We ran DFT (r2SCAN) on Mn5Co2Al3 in P4/mmm and found that its largest atomic moment is 3.80 μB, its magnetisation is 0.00 T, its size of the spin polarisation at Fermi level is 0.0 % and its lead of parallel spins over the best other order is -180 meV per magnetic atom.
When NdMnSiH in P4/nmm is calculated with DFT (r2SCAN), the volume is 16.2 Å³ per atom.
When Mn2OCl4 in I41/amd is calculated with r²SCAN+U, the magnetic moment is 0.00 μB per atom.
When MnFe6PtN2 in P4/mmm is calculated with DFT (r2SCAN), the strain at the best match to Si(001) that keeps its symmetry is 0.4 %, the smallest cell that fits Si(001) within 2% is 15 Å², the strain at the best simple match to Si(001) that keeps its symmetry is 0.4 % and the strain at the best simple match to Si(001) is 0.4 %.
When Ag2FeF6 in P42/m is calculated with r²SCAN+U, the strain at the best match to Fe(001) that keeps its symmetry is 0.1 %.
When Fe2LiF6 in P42nm is calculated with r²SCAN+U, the magnetic moment is 0.00 μB per atom.
When Ca9Sb6O2 in I4/m is calculated with r²SCAN+rVV10, the theoretical band gap is 0.78 eV.
When Heusler AlTaCo2 is calculated with DFT (r2SCAN), the strain at the best simple match to Ge(001) that keeps its symmetry is 4.2 %.
When anti-Ruddlesden-Popper Ca4Sb2O is calculated with r²SCAN+rVV10, the formation energy is -1.88 eV per atom.
We ran DFT (r2SCAN) on Co2Sr2O5 in Ima2 and found that its formation energy is -2.10 eV per atom.
We ran DFT (r2SCAN) on Mo2Ag6O7IF3 in P3m1 and found that its density is 6.29 g/cm³, its energy above competing phases is -6 meV/atom and its cohesive energy is 4.10 eV/atom.
When Co2NiMg2Se5 in P-4m2 (transition: Néel) is calculated with DFT (r2SCAN), the energy of disordered spins above the order is 5 meV per spin, the share of their size that disordered spins keep is 101 % and the change of pressure as the spins disorder is 0.3 GPa.
When Co2Mn3Si3 in P63/mcm is calculated with DFT (r2SCAN), the formation energy is -0.38 eV per atom.
When SrSiO4H2 in P4bm is calculated with DFT (r2SCAN), the volume is 10.9 Å³ per atom.
When CrFeO3 in R32 is calculated with r²SCAN+U, the largest atomic moment is 3.92 μB, the magnetisation is 0.00 T and the lead of parallel spins over the best other order is -125 meV per magnetic atom.
We ran DFT (LDA) on ZnThB2O6 in P-4n2 and found that its magnetic moment is 0.00 μB per atom.
We ran DFT-PBE on LaMn2Si2 in I4/mmm and found that its largest atomic moment is 1.88 μB, its magnetisation is 0.00 T, its size of the spin polarisation at Fermi level is 0.0 % and its lead of parallel spins over the best other order is -7 meV per magnetic atom. Experimentally, LaMn2Si2 (I4/mmm) has an ordered moment of 2.4 μB (for Mn, 2 K, neutron diffraction) and a net moment of 0.688 μB/atom (give or take 0.08, the ferromagnetic component of a canted order, at 3 K, by neutron diffraction, on a powder).
We ran DFT (r2SCAN) on Co7Mn4Si4 in P-43m and found that its density is 7.25 g/cm³, its energy above competing phases is 69 meV/atom, its cohesive energy is 4.73 eV/atom and its states at Fermi level is 0.46 per eV per atom.
We ran r²SCAN+rVV10 on YMnAsO in P4/nmm and found that its strain at the best simple match to Fe(001) that keeps its symmetry is 3.2 %.
When WCr3O6 in R-3 is calculated with r²SCAN+U, the largest atomic moment is 2.42 μB, the magnetisation is 0.00 T and the lead of parallel spins over the best other order is -232 meV per magnetic atom.
We ran DFT (r2SCAN) on Al7Co6Mn7 in P4/mmm and found that its density is 6.24 g/cm³, its cohesive energy is 4.14 eV/atom and its states at Fermi level is 0.41 per eV per atom.
When Mn2Bi2O3Se2 in I4/mmm is calculated with DFT (r2SCAN), the density is 7.89 g/cm³, the energy above competing phases is 123 meV/atom, the cohesive energy is 3.93 eV/atom and the states at Fermi level is 0.02 per eV per atom.
We ran DFT (r2SCAN) on B2 LuIr in Pm-3m and found that its shear modulus is 51 GPa and its Young's modulus is 139 GPa.
We ran r²SCAN+U on Fe2Sc3F15 in P4/mmm and found that its formation energy is -3.60 eV per atom.